When RbGe3As3 (space group Pnma) is calculated with Boltzmann equation in r2SCAN+rVV10, the share of the lattice thermal conductivity that is tunnelling between modes at 300 K by the Boltzmann equation in r2SCAN is 4.00 %, the ratio of the lattice thermal conductivity in r2SCAN with dispersion forces at 300 K in the best direction to that in the worst is 13.17, the lattice thermal conductivity in r2SCAN with dispersion forces at 300 K in the worst direction is 0.43 W/(m K), the mean width of the phonons, as a share of their frequency, in r2SCAN with dispersion forces at 300 K is 1.0 % and the mean lattice thermal conductivity at 300 K by the Boltzmann equation in r2SCAN is 2.44 W/(m K).
We ran r²SCAN on Ga6In2Co (space group Fm-3m) and found that its volume is 18.6 Å³/atom.
When Sr2TeBr2 (space group P-3m1) is calculated with Slack's formula on r2SCAN+rVV10's elastic constants, the lattice thermal conductivity at 300 K by Slack's formula is 1.2 W/(m K).
When Os2Zr4N (211) (space group Fd-3m) is calculated with r²SCAN, the surface energy is 2.31 J/m2.
We ran r²SCAN on MoTiS3 (space group P21/m) and found that its shear modulus is 63 GPa and its Young's modulus is 156 GPa.
When RhMgP (space group P21/c) is calculated with r2SCAN+rVV10, the net moment is 0.00 μB/atom.
When Sn2Cd2Sb3P (111) (space group C2) is calculated with r²SCAN, the surface energy is 0.44 J/m2.
We ran GGA-PBEsol on PdLi2Ge (space group F-43m) (wavelength: 633, thickness: 10) and found that its redness a* is -6, its yellowness b* is 47, its chroma C* is 47, its share of sunlight that a flat surface absorbs is 21 %, its transmittance of daylight through a film 10 nm thick is 71 % and its width of the hyperbolic range of photon energy is 0.00 eV.
Measurements on CrSbS3 (Pnma) find a band gap of 0.9 eV (resistivity against temperature). When CrSbS3 (space group Pnma) is calculated with HSE06, the calculated least direct gap is 2.10 eV and the calculated band gap with spin-orbit coupling is 1.60 eV.
When Al2Zn3Te6 (space group R3) is calculated with AMSET without the carriers' screening of phonons (r2SCAN's bands fitted to HSE06's, with spin-orbit coupling), the Seebeck coefficient with 10¹⁹ electrons per cm³ at 900 K by AMSET is -551 μV/K, the rate at which polar phonons scatter electrons in the pure crystal at 900 K is 164.4 per ps, the share of polar phonons in the pure crystal's scattering of electrons at 900 K is 84 % and the conductivity with 10¹⁹ electrons per cm³ at 900 K by AMSET is 20 S/cm.
When orthorhombic CoLa2O4 is calculated with r²SCAN, the net moment is 0.00 μB/atom.
We ran r2SCAN+rVV10 on the (11-20) surface of CdGaSbS (space group R3m) and found that its ionization energy is 5.12 eV.
When Be2PtTa2 (space group P4/mbm) is calculated with r²SCAN, the shear modulus is 157 GPa and the Young's modulus is 382 GPa.
We ran r²SCAN on In2Cu2Se3S (space group C2) and found that its net moment is 0.00 μB/atom.
We ran r2SCAN+U on Sn3Bi2Te6 (space group R-3m) and found that its net moment is 0.00 μB/atom.
We ran r2SCAN0 on Pb2O5S (space group C2/m) and found that its static permittivity is 23.3.
When YCu2Ge2 (space group I4/mmm) is calculated with r2SCAN+rVV10, the mean ε2 of the transitions between bands from 800 to 2500 nm is 26.8, the mean absorption of a small sphere in water from 700 to 1350 nm is 5.6 μm² per μm³ and the mean absorption of a small sphere in water from 400 to 700 nm is 16.3 μm² per μm³.
We ran HSE06+D3 on TlTeSe2 (space group P-1) and found that its volume is 28.4 Å³/atom.
We ran r2SCAN+rVV10 on In2IrSr (170) (space group Cmcm) and found that its work function is 3.12 eV.
When spinel MgY2Te4 is calculated with r²SCAN, the calculated band gap is 1.06 eV.
When V4Ti2O9 (space group P-3c1) is calculated with r2SCAN+U with independent particles and r2SCAN+U's gap, where absorption reaches 1 per μm, the photon energy at which absorption reaches 1 per μm is 0.99 eV.
We ran r²SCAN on AlY3N (space group Pm-3m) and found that its calculated band gap is 0.00 eV.
When SnSb2Te4 (R-3m) is measured, the volume is 31.94 Å³/atom (diffraction). We ran vdW-DF3-opt2 on SnSb2Te4 (space group R-3m) and found that its volume is 32.4 Å³/atom.
We ran r2SCAN, initial state alone on LuYO2(O2) (space group Cm) (element: O) and found that its mean initial-state estimate of the O 1s binding energy is 527.44 eV and its range of the initial-state estimates of O 1s over the sites is 2.18 eV.